Simulation summary

2H-WSe₂ by LDA (remark: without LO-TO splitting) → top optical phonon 310 cm⁻¹ [measured: highest zone-centre phonon 310 cm⁻¹ (resonant Raman scattering)]
CuAl (R-3m) by PET-MAD-S 1.6 (machine-learned potential) → volume 13.4 Å³ per atom [measured: CuAl (C2/m): volume 14.03 Å³/atom (diffraction)]
Fe₅Co₂Pd₂Ni (Amm2) by PBEsol → longest distance from Co to its first shell of neighbours 2.856 Å
CePd2Ga2 (P4/nmm), +0.75% biaxial strain in the (110) plane by PBEsol → strain normal to the (110) plane -1.317 %